How well do first-principles methods describe NdCrO3 (Pnma)?

Néel temperature: lab: 224 K (Cr sublattice); 220 K (for Cr, of the Cr moments) | calculated: r2SCAN linear response, Monte Carlo 173 K
Curie-Weiss temperature: lab: -292 K (magnetic susceptibility) | calculated: r2SCAN linear response -260 K
Density: lab: 7.088 g/cm³ (perovskite, from unit-cell volume) | calculated: r2SCAN+U 7.02 g/cm³; r2SCAN+U+rVV10 7.09 g/cm³; HSE06 hybrid DFT 7.08 g/cm³; r2SCAN meta-GGA 7.05 g/cm³; DFT (PBE) 6.93 g/cm³